Simulation summary

With rVV10, we obtain for triclinic C8H6O4S2W (P-1) (under 2 GPa pressure) a volume of 11.7 Å³ per atom. Measurements on C8H6O4S2W (P-1) at ambient pressure find a volume of 13.60 Å³/atom (100 K, diffraction).
Calculations on orthorhombic C4H10N2O4 (Pccn) ((010) biaxial strain, ε = +2%) with r2SCAN+D3(BJ)-ATM yield a volume of 8.6 Å³ per atom. As measured, unstrained C4H10N2O4 (Pccn) has a volume of 8.60 Å³/atom (293 K, diffraction).
Calculations on PbCdZn2Se4 (P3m1) with MACE-MPA-0 (machine-learned potential) yield a volume of 28.8 Å³ per atom.
Calculations on rhombohedral Ag3AsO3 (R3c) with PBEsol yield a volume of 13.8 Å³ per atom.
With LDA, we obtain for tetragonal BeGeN2 (I-42d) a volume of 9.0 Å³ per atom.
With PET-MAD-S 1.6 (machine-learned potential), we obtain for La6Zn4CdSi (Cmmm) a volume of 26.7 Å³ per atom.
Calculations on NaWF6 (Fm-3m) with PET-OMat-S (machine-learned potential) yield a volume of 19.3 Å³ per atom.
Calculations on C15 ZrCo2 (Fd-3m) (+1.5% biaxial strain in the (001) plane) with LDA yield a volume of 12.9 Å³ per atom. In experiments on unstrained ZrCo2 (Fd-3m), the volume is 13.89 Å³/atom (diffraction).